Au₃Cu (space group P4/mmm, No. 123), cadmium replacing copper, 1 in 8 | PBE+D3(BJ) | DOS within ~0.4 eV of E_F: 0.288 states/eV per atom
PtCu₂ (010) surface (space group P2₁/m, No. 11), 4.1 Å film | GGA-PBEsol | surface energy γ: 2.1 J/m²
Y2CN3Br (space group Cmmm), O substituting for N (next to 1 C), 8.33% O | GGA-PBE | a-axis length: 9.307 angstrom | b: 13.32 angstrom | cell parameter along the c axis: 3.767 angstrom | average distance from the impurity site to its closest neighbour: 1.216 angstrom | relative variation of the volume per atom: 2.041 %
2H-zinc selenide (101̄0) surface, 14.0 Å film | DFT-LDA | ionization energy: 5.9 eV [experiment: ZnSe (F-43m): ionisation energy = 6.82 eV (vacuum-cleaved surface)]
Hf2Zr2CN3 (space group R3m), (11-20) surface, 6.4 Å film | GGA-PBEsol | calculated band-gap energy: 0.0 eV
vysotskite (palladium sulfide) (space group P4₂/m, No. 84), gold replacing palladium (site 3 of 3), 12.5% Au | GGA-PBE | calculated energy gap between occupied and unoccupied states: 0.000 eV
Ti₃CN₂ (101̄0) surface (space group P3̄m1, No. 164), 5.2 Å film | PET-OMat-S (machine-learned potential) | surface energy γ: 3.0 J/m²
ZrAlB₄ (space group Pmmm, No. 47) | GGA-PBEsol | DOS within ~0.4 eV of E_F: 0.170 states/eV per atom
Al₂B₁₂CN₁₃ (space group P1, No. 1), close pair | DFT-LDA | calculated widest gap in the density of states around E_F: 1.880 eV | calculated energy gap between occupied and unoccupied states: 1.363 eV
Co₃Pd (space group Imm2, No. 44) | GGA-PBEsol | DOS within ~0.2 eV of E_F: 0.906 states/eV per atom | ⟨v_F⟩: 3.299 10⁵ m/s | spin polarisation of the electronic states near the Fermi level: -69.06 % | largest single-site spin moment (m_max): 1.742 Bohr magnetons
ordered InSe₀.₅S₀.₅ (100) surface (space group Pmn2₁, No. 31), 8.2 Å film | BLYP+D3 | conduction band minimum below the vacuum level: 4.0 eV
Hf2CN (space group R-3m) | r²SCAN | DOS within ~0.4 eV of E_F: 0.205 states/eV per atom
ordered Hf₀.₂₅Ti₀.₇₅Si₂ (space group C222, No. 21), magnesium replacing titanium (site 2 of 2), 1 in 6 | DFT-LDA | a-axis length: 8.266 angstrom | b: 8.628 angstrom | cell parameter along the c axis: 4.800 angstrom | average bond length at the dopant site (10 nearest neighbors): 2.787 angstrom | relative variation of the volume per atom: 1.733 %
ordered Ta₀.₇₅Nb₀.₂₅SiC₂ (space group I4̄m2, No. 119) | GGA-PBEsol | average volume per atom: 12 Å³ per atom
barium telluride, (110) film, about 10 Å thick, with Pb for the outermost Ba | PW91 | conduction band minimum below the vacuum level: 4.5 eV
Pb₃CdTe₄ (space group R3̄m, No. 166), silver replacing cadmium, 1 in 4 | GGA-PBE | calculated widest gap in the density of states around E_F: 0.274 eV | calculated energy gap between occupied and unoccupied states: 0.000 eV
CoRhAg2Cu4 (space group P4/nmm) | PET-OMat-S (machine-learned potential) | Hill-averaged shear modulus G_H: 39.49 GPa | Hill-averaged Young's modulus: 107.9 GPa | elastic tensor component C11: 185.8 GPa | elastic tensor component C12: 93.42 GPa | elastic tensor component C13: 127.1 GPa | elastic tensor component C33: 144.0 GPa
ordered Ga₀.₅Al₀.₅Sb (space group Cm, No. 8) | GGA-PBE | shortest interatomic distance d_min: 2.808 angstrom
BaSrTi2O6 (space group I4mm), V substituting for Ti, 1 in 6 | GGA-PBE (remark: doubtful: the moment doesn't fit the electron count, so bands are partly filled on this k-mesh) | total magnetic moment per cell: 0.871 Bohr magnetons | largest single-site spin moment (m_max): 0.708 Bohr magnetons
ordered ZnS₀.₅Se₀.₅ (010) surface (space group Pmc2₁, No. 26), 6.7 Å film | GGA-PBEsol | conduction band minimum below the vacuum level: 3.8 eV
wurtzite magnesium oxide, nitrogen replacing oxygen, 2.78% N | r²SCAN | total magnetic moment per cell: 1 Bohr magnetons | largest single-site spin moment (m_max): 0.614 Bohr magnetons
MgSn₃O₄ (space group Pmm2, No. 25), sheet, 2 layers | DFT-LDA | cleavage energy: 0.5 J/m²
scandium aluminate (space group C2/m, No. 12) | SevenNet-0 (machine-learned potential) | average volume per atom: 11 Å³ per atom [experiment: ScAlO3 (Pnma): volume = 9.30 Å³/atom (283 K, diffraction)]
LaAu₂, (110) film, about 8 Å thick, with Pd for the outermost Au | r²SCAN | workfunction: 3.4 eV